Crystal & Space group & Case & Method & Remark & Result & experiment \\
\hline
CuPt-ordered InAs$_{0.5}$Sb$_{0.5}$(11$\bar{2}$0) & R3m & thickness t = 8.9 Å & DFT (PBE) & - & E$_{vac}$ − E$_{CBM}$ 3.89 eV & - \\
TiP-type HfAs(11$\bar{2}$0) & - & thickness t = 7.5 Å & DFT (r2SCAN) & - & electron work function 4.11 eV & - \\
Ti$_2$HfN$_3$(001) & Immm & thickness t = 9.2 Å & DFT (PBE) & - & mean density of states in a window of roughly ±0.2 eV centred on E$_F$ 0.348 states/eV per atom & - \\
Fe2Co3Ni3 & P4mm & - & revPBE & - & mean density of states in a window of roughly ±0.4 eV centred on E$_F$ 0.873 states/eV per atom; spin polarization around the Fermi energy -46.15 %; largest single-site spin moment (m$_{max}$) 2.742 Bohr magnetons & - \\
MgCaH$_4$(100) & P2$_1$/m & thickness t = 11.5 Å & HSE06@PBE & - & calculated bandgap energy 3.76 eV & - \\
Zn$_4$HgAs$_3$ & P4/mmm & neutral interstitial Hg, 32 atoms per supercell, pure elements as reference & PET-MAD-S 1.6 (machine-learned potential) & - & E$_f$ 1.74 eV & - \\
rock salt titanium nitride(001) & Fm$\bar{3}$m & thickness t = 14.9 Å & LDA (VWN) & - & mean density of states in a window of roughly ±0.2 eV centred on E$_F$ 0.472 states/eV per atom & - \\
ordered Zr$_{0.5}$Ti$_{0.5}$Si(100) & P2$_1$/m & thickness t = 15.4 Å & DFT (r2SCAN) & - & electron work function 3.51 eV & - \\
Ni & Fm-3m & - & DFT (PBE) & - & density of states at the Fermi level 1.679 states/eV per atom; average Fermi velocity 2.941 10⁵ m/s; spin polarization around the Fermi energy -79.16 %; largest single-site spin moment (m$_{max}$) 0.706 Bohr magnetons & ordered moment = 0.6 μB (for Ni, reduced to saturation at 0 K) \\
2H delafossite copper gallium oxide(11$\bar{2}$0) & - & thickness t = 5.9 Å & HSEsol & - & E$_{vac}$ − E$_{CBM}$ 3.63 eV & - \\
wurtzite aluminum nitride(10$\bar{1}$0) & - & thickness t = 5.4 Å & PBE+D3(BJ) & doubtful: it includes the strain energy of another functional's geometry & γ$_{surf}$ 2.58 J m-2 & - \\
hcp ruthenium(10$\bar{1}$0) & P6$_3$/mmc & thickness t = 14.0 Å & DFT (PBEsol) & - & electron work function 4.91 eV & work function = 4.6 eV (single crystal, (10-10) face, recommended from several methods) \\
Sb4S3SeTe2 & - & Pb substituting for Sb (site 3 of 4) in a sheet, 1 in 16 & PW91 & - & calculated max. energy gap near E$_F$ 0.725 eV; calculated energy gap between occupied and unoccupied states 0.000 eV & - \\
SnInAg(010) & Cm & thickness t = 10.6 Å & PBE+D3(BJ) & doubtful: it includes the strain energy of another functional's geometry & γ$_{surf}$ 0.75 J m-2 & - \\
Al$_2$Ga$_2$InSb$_5$ & R3m & - & DFT (PBE) & - & a-axis length 4.460 angstrom; unit-cell parameter c 54.64 angstrom & - \\
Pb2SnBr2I4 & P3m1 & Cl substituting for Br (next to 3 Pb), 1 in 8 & PBE+D3(BJ) & - & a-axis length 4.484 angstrom; unit-cell parameter c 20.12 angstrom; average distance from the impurity site to the 3 nearest atoms 2.926 angstrom; relative change in mean atomic volume -0.463 % & - \\